{"formula": "MnTe", "sg": "R-3m", "xc": "PBEsol+U", "highest spin magnetic moment among all atomic sites [Bohr magnetons]": 4.564, "measured": "MnTe (hexagonal NiAs type, P63/mmc): ordered moment = 4.8 μB (for Mn, neutron diffraction)"}
{"formula": "Bi4Se3S3", "case": "sheet", "xc": "r2SCAN+rVV10", "remark": "doubtful: it includes the strain energy of another functional's geometry", "enthalpy of formation [eV atom⁻¹]": -0.3}
{"formula": "Ru₃Cr₃P₂", "sg": "Pm, No. 6", "xc": "PET-OMat-S (machine-learned potential)", "bulk modulus [GPa]": 219}
{"formula": "Al₄In₄P₄Sb₃As", "sg": "R3m, No. 160", "case": "biaxially strained by +0.5% in the (0001) plane", "xc": "PET-MAD-S 1.6 (machine-learned potential)", "cell volume per atom [Å³/atom]": 27}